DFT results

Crystal, Space group, System, measured, Theory, Remark, WF [eV]
PdNiGeSi, -, "film, in (010) orientation,, roughly 12 angstroms thick, using the ordered phase's crystallographic axes, outermost germanium atoms replaced by vanadium", -, PBE, -, 3.8
rocksalt zirconium(IV) carbide, Fm-3m, "(110)-oriented surface, 9.9 Å thick film", ZrC (Fm-3m): work function = 3.5 eV, LDA, -, 3.6
rocksalt indium mononitride, Fm-3m, "(001)-oriented surface, 9.3 Å thick film", -, PBEsol, doubtful, 4.3
B20 ruthenium monosilicide, -, "(001)-oriented surface, 9.4 Å thick film", -, AM05, -, 4.6
VWN2, Imm2, "(100)-oriented surface, 9.8 Å thick film", -, r2SCAN+SOC, -, 4.6
TiVO4, I-4m2, "(100)-oriented surface, 7.5 Å thick film", -, PBE, -, 4.7
ScS, -, "(110) film, about 11 Å thick, with Lu for the outermost Sc", -, optB88-vdW, -, 3.3
CGeSi6, P3m1, "(11-20)-oriented surface, 5.5 Å thick film", -, PBE, -, 5.0
distrontium copper trioxide (Sr2CuO3), Immm, "(001)-oriented surface, 6.4 Å thick film", -, PBE, -, 2.2
BaPSe3, P21/c, "(010) surface, 16.3 Å film", -, PBE, -, 4.3
rocksalt hafnium(IV) carbide, -, "(001)-oriented surface, 9.3 Å thick film", HfC (Fm-3m): work function = 3.4 eV, RPBE, -, 3.6
W, Im-3m, "(111) surface, 10.1 Å film", "work function = 4.39 eV (single crystal, (111) face, Smith data set)", PBE, -, 4.2